Simulation summary

Ru2AlO6 (P321, #150) by r2SCAN => volume 9.8 Å³ per atom
TbNiSi2 (Cmcm) by r2SCAN => volume 16.2 Å³ per atom; vs experimental value: volume = 16.24 Å³/atom (diffraction)
MgO (Fm-3m) by HSE06 => volume 9.3 Å³ per atom; vs experimental value: volume = 9.34 Å³/atom (296 K, diffraction)
antiperovskite SnY3C by r2SCAN => volume 23.3 Å³ per atom
MoSn2O6 (P42/mnm, #136) by HSE06 => volume 11.8 Å³ per atom
AlZnSr2 (R3m, #160) by rev-vdW-DF2 => volume 34.7 Å³ per atom
Sn3Hf5C (P63/mcm, #193) by r2SCAN => volume 19.4 Å³ per atom
Ba3(AsO4)2 (barium arsenate) (R-3m, #166) by r2SCAN => volume 15.8 Å³ per atom; vs experimental value: volume = 15.63 Å³/atom (diffraction)
BaCs2P2O6 (R-3m, #166) by r²SCAN+rVV10 => volume 18.9 Å³ per atom
K2Hf2O5 (Pnna) by r2SCAN => volume 15.0 Å³ per atom
CeCr(BO3)2 (R-3) by r²SCAN+U => volume 10.9 Å³ per atom
CuNaTe2 (P21/c, #14) by r2SCAN => volume 29.8 Å³ per atom
Ga2Sr3O6 (I4/mmm, #139) by r2SCAN => volume 13.6 Å³ per atom
SnHgAg2Te2Se2 (C2, #5) by HSE06+D3 => volume 29.3 Å³ per atom
Ti8ON3 (C2/m, #12) by PBEsol => volume 12.0 Å³ per atom
Hf4CdC3 (P63/mmc) by r2SCAN => volume 15.0 Å³ per atom